Computed values

crystal & symmetry & system & functional & remark & result & observed \\
\hline
Ag & Fm-3m & +1.5% biaxial strain in the (110) plane & hybrid DFT (HSE06) & - & theoretical energy band gap 0.00 eV & unstrained Ag (Fm-3m): band gap = 0 eV (a metal, no gap) \\
FeRu$_{3}$ & Pmm2 & - & DFT (PBEsol) & without LO-TO splitting & highest optical phonon frequency at Γ 279 1/cm & - \\
TiWNi$_{2}$Al$_{4}$ & Pmm2 & - & rev-vdW-DF2 & - & formation energy -0.30 eV atom⁻¹ & - \\
Y2GaAlN4 & C2/m & +1% uniaxial strain along [010] & DFT (r2SCAN) & - & mean atomic volume 11.7 Å3/atom & - \\
Zr$_{3}$VC$_{3}$N & R3m & - & SG4 & - & density of electronic states g(E) within roughly 0.2 eV on either side of the Fermi level 0.249 states/eV per atom & - \\
CoRhH$_{6}$ & R-3 & - & hybrid DFT (HSE06) & - & theoretical lowest direct band-gap energy E$_{dir}$ 0.886 eV & - \\
BaGa$_{2}$Se$_{4}$ & Cccm & - & hybrid DFT (HSE06) & - & theoretical energy band gap 2.87 eV & - \\
Ir4AgCu & Amm2 & +2.4% uniaxial strain along [010] & DFT (PBEsol) & - & mean atomic volume 14.2 Å3/atom & - \\